Within r²SCAN, Pt3Ag2IrMo2 (space group Pmm2) (-1% [001] uniaxial strain) is found to have an average volume per atom of 15 Å³ per atom.
Within optB88-vdW, W3NbS7Se (space group P3m1) ((0001)-plane biaxial strain: -1.5%) is found to have an average DOS within approximately ±0.4 eV of the Fermi level of 0.216 states/eV per atom.
Within r²SCAN, Al5Rh6Ta (space group Cmmm) is found to have a formation enthalpy of -1.0 eV/atom.
demicheleite-(I) (bismuth sulfoiodide) was studied in rev-vdW-DF2, where its average volume per atom equals 31 Å³ per atom. In the lab, it shows a volume of 29.62 Å³/atom (diffraction).